Simulation summary

As measured, H2NiSO5 (monoclinic kieserite type (alpha), C2/c) has a = 6.829, b = 7.605, c = 7.463 Å (single crystal, 293 K, C2/c setting, single-crystal XRD, on the paper's own axes). As measured, unstrained H2NiSO5 (monoclinic, C2/c) has a density of 3.357 g/cm³ (293 K, X-ray density, powder X-ray diffraction). Calculations on H2NiSO5 (C2/c) (+2% uniaxial strain along [001]) with GGA-PBE yield a unit-cell parameter a of 6.751 Å, a cell length b of 7.764 Å, a c-axis lattice parameter of 7.642 Å, a ρ of 3.207 g/cm3, an average nearest-neighbor distance of 1.393 Å and a minimum first-shell distance around S of 1.479 Å.

Calculations on orthorhombic PtRh2Ni3Al6 (Pmm2, no. 25) (+4.5% biaxial strain parallel to (100)) with GGA-PBEsol yield a unit-cell parameter a of 2.777 Å, a cell length b of 6.102 Å, a c-axis lattice parameter of 9.449 Å, a ρ of 7.662 g/cm3, an average nearest-neighbor distance of 2.569 Å and a minimum first-shell distance around Rh of 2.588 Å.

Experimentally, unstrained BN (phase not stated) has a density of 2.27 g/cm³ (theoretical full density, non-cubic form). Experimentally, unstrained BN (α, hexagonal, P-6m2) has a = 2.504, c = 6.661 Å. Calculations on BN (P-6m2) (-3% uniaxial strain along [11-20]) with rev-vdW-DF2 yield a unit-cell parameter a of 2.505 Å, a c-axis lattice parameter of 6.469 Å, a ρ of 2.390 g/cm3, an average nearest-neighbor distance of 1.426 Å, a minimum first-shell distance around B of 1.426 Å and a longest center-to-vertex distance in the B coordination polyhedron of 1.448 Å.

Calculations on Sn4S5Se3 (Cm) (at 4 GPa) with PBE+D3(BJ) yield a unit-cell parameter a of 23.10 Å, a cell length b of 3.677 Å, a c-axis lattice parameter of 6.354 Å, a ρ of 5.571 g/cm3 and an average nearest-neighbor distance of 2.595 Å.

Calculations on rhombohedral Pb7S4Se3 (R-3m, no. 166) with GGA-PBE yield a unit-cell parameter a of 4.311 Å, a c-axis lattice parameter of 73.93 Å, a ρ of 7.602 g/cm3, an average nearest-neighbor distance of 3.037 Å, a minimum first-shell distance around S of 3.014 Å and a longest center-to-vertex distance in the S coordination polyhedron of 3.018 Å.

Calculations on monoclinic NaCo5O3F5 (Cm, no. 8) (-3% uniaxial strain parallel to [010]) with GGA-PBE (remark: not the ground state) yield a unit-cell parameter a of 10.71 Å, a cell length b of 5.813 Å, a c-axis lattice parameter of 6.262 Å, a ρ of 4.711 g/cm3, an average nearest-neighbor distance of 1.975 Å and a minimum first-shell distance around O of 1.844 Å.

With GGA-PBE, we obtain for orthorhombic NaYZr2O6 (Amm2, no. 38) a unit-cell parameter a of 8.283 Å, a cell length b of 5.741 Å, a c-axis lattice parameter of 5.999 Å, a ρ of 4.544 g/cm3, an average nearest-neighbor distance of 2.091 Å and a minimum first-shell distance around Na of 2.411 Å.

Calculations on In5GaSe5S (P3m1) with PBE+D3(BJ) yield a unit-cell parameter a of 3.973 Å, a c-axis lattice parameter of 24.57 Å, a ρ of 5.293 g/cm3, an average nearest-neighbor distance of 2.613 Å, a minimum first-shell distance around Se of 2.540 Å and a longest center-to-vertex distance in the Se coordination polyhedron of 2.648 Å.

Measurements on CsCu2Br3 (Cmcm) find a = 9.871, b = 12.348, c = 5.813 Å (diffraction, on the paper's own axes). Calculations on orthorhombic CsCu2Br3 (Cmcm, no. 63) with r²SCAN yield a unit-cell parameter a of 9.674 Å, a cell length b of 12.63 Å, a c-axis lattice parameter of 5.771 Å, a ρ of 4.708 g/cm3 and an average nearest-neighbor distance of 2.670 Å.

With PBE+U, we obtain for orthorhombic Ba4Cr6WO16 (Fmm2, no. 42) a unit-cell parameter a of 14.23 Å, a cell length b of 14.25 Å and a c-axis lattice parameter of 10.41 Å.

Calculations on V2CoNiSi8 (R3m) (+2% biaxial strain in the (0001) plane) with GGA-PBE yield a unit-cell parameter a of 3.723 Å, a c-axis lattice parameter of 43.51 Å, a ρ of 4.237 g/cm3, an average nearest-neighbor distance of 2.367 Å, a minimum first-shell distance around V of 2.519 Å and a longest center-to-vertex distance in the V coordination polyhedron of 2.685 Å.

When unstrained Co (hcp, P63/mmc) is measured, a = 2.507, c = 4.069 Å (298 K). When unstrained Co (hexagonal, P63/mmc) is measured, the density is 8.9 g/cm³ (298 K). With GGA-PBE, we obtain for hcp Co (P63/mmc) (-0.8% biaxial strain in the (0001) plane) a unit-cell parameter a of 2.471 Å, a c-axis lattice parameter of 4.049 Å, a ρ of 9.138 g/cm3, an average nearest-neighbor distance of 2.471 Å, a minimum first-shell distance around Co of 2.471 Å and a longest center-to-vertex distance in the Co coordination polyhedron of 2.477 Å.

With GGA-PBE, we obtain for orthorhombic Sc5InN6 (Cmmm, no. 65) (-0.75% biaxial strain parallel to (100)) a unit-cell parameter a of 4.574 Å, a cell length b of 13.57 Å, a c-axis lattice parameter of 4.517 Å, a ρ of 5.019 g/cm3, an average nearest-neighbor distance of 2.229 Å and a minimum first-shell distance around In of 2.258 Å.

Calculations on Mo3ReS5Se3 (Pm) (-1.5% biaxial strain in the (001) plane) with PBE+D3(BJ) yield a unit-cell parameter a of 5.410 Å, a cell length b of 3.116 Å and a ρ of 6.914 g/cm3.

With GGA-PBEsol, we obtain for orthorhombic HgAlZr2O6 (Pmm2, no. 25) (at 5 GPa) a unit-cell parameter a of 3.666 Å, a cell length b of 8.923 Å, a c-axis lattice parameter of 4.051 Å, a ρ of 6.342 g/cm3, an average nearest-neighbor distance of 1.992 Å and a mean distance d_avg of the 8 nearest atoms from the Hg site of 2.679 Å.

With PBE+D3(BJ), we obtain for Hf2ZrTiS8 (P2/m) (-1% biaxial strain in the (001) plane) a unit-cell parameter a of 6.093 Å, a cell length b of 3.520 Å, a c-axis lattice parameter of 11.42 Å, a ρ of 5.103 g/cm3, an average nearest-neighbor distance of 2.487 Å and a minimum first-shell distance around S of 2.438 Å.

Calculations on orthorhombic WTiO4 (Cmmm, no. 65) with GGA-PBEsol yield a unit-cell parameter a of 6.631 Å, a cell length b of 6.859 Å, a c-axis lattice parameter of 2.841 Å, a ρ of 7.601 g/cm3, an average nearest-neighbor distance of 1.971 Å and a minimum first-shell distance around O of 1.958 Å.

Calculations on Ba2TiSnO6 (Fm-3m) (at 6 GPa) with r²SCAN yield a unit-cell parameter a of 8.043 Å, a ρ of 6.857 g/cm3, an average nearest-neighbor distance of 2.149 Å, a minimum first-shell distance around Ba of 2.844 Å, a longest center-to-vertex distance in the Ba coordination polyhedron of 2.844 Å and a volumetric strain of -3.238 %.

Calculations on monoclinic GaAl2P3 (Cm, no. 8) (+1.5% uniaxial strain parallel to [001]) with GGA-PBE yield a unit-cell parameter a of 20.12 Å, a cell length b of 3.877 Å, a c-axis lattice parameter of 6.482 Å, a ρ of 2.846 g/cm3, an average nearest-neighbor distance of 2.384 Å and a minimum first-shell distance around Ga of 2.386 Å.

Calculations on trigonal In5AlP5As (P3m1, no. 156) (+0.8% uniaxial strain parallel to [1-100]) with GGA-PBEsol yield a unit-cell parameter a of 4.153 Å, a c-axis lattice parameter of 20.23 Å, a ρ of 4.593 g/cm3, an average nearest-neighbor distance of 2.507 Å, a minimum first-shell distance around In of 2.538 Å and a longest center-to-vertex distance in the In coordination polyhedron of 2.621 Å.

Calculations on NbW3S2Se6 (Cm) (-0.8% biaxial strain in the (001) plane) with PBE+D3(BJ) yield a unit-cell parameter a of 25.48 Å, a cell length b of 3.258 Å, a c-axis lattice parameter of 5.697 Å, a ρ of 8.501 g/cm3, an average nearest-neighbor distance of 2.478 Å and a minimum first-shell distance around S of 2.413 Å.

With PBE+D3(BJ), we obtain for monoclinic Hf2SnPtS8 (P2/m, no. 10) (-1.6% uniaxial strain parallel to [100]) a unit-cell parameter a of 6.134 Å, a cell length b of 3.617 Å, a c-axis lattice parameter of 11.25 Å, a ρ of 6.167 g/cm3, an average nearest-neighbor distance of 2.471 Å and a minimum first-shell distance around Hf of 2.514 Å.

Experimentally, unstrained GaAsO4 (P3121) has a = 4.986, c = 11.375 Å (173 K, diffraction). Experimentally, unstrained GaAsO4 (hexagonal, P3121) has a density of 4.2 g/cm³. Calculations on alpha-quartz-type GaAsO4 (P3121) (-1.6% uniaxial strain along [11-20]) with GGA-PBEsol yield a unit-cell parameter a of 5.008 Å, a c-axis lattice parameter of 11.52 Å, a ρ of 4.202 g/cm3, an average nearest-neighbor distance of 1.728 Å, a minimum first-shell distance around Ga of 1.834 Å and a longest center-to-vertex distance in the Ga coordination polyhedron of 1.844 Å.

With r²SCAN, we obtain for tetragonal ordered Sn0.5Si0.5O2 (I41md, no. 109) (+1.2% biaxial strain parallel to (001)) a unit-cell parameter a of 6.448 Å, a c-axis lattice parameter of 5.864 Å, a ρ of 5.744 g/cm3, an average nearest-neighbor distance of 1.811 Å, a minimum first-shell distance around Sn of 2.031 Å and a longest center-to-vertex distance in the Sn coordination polyhedron of 2.047 Å.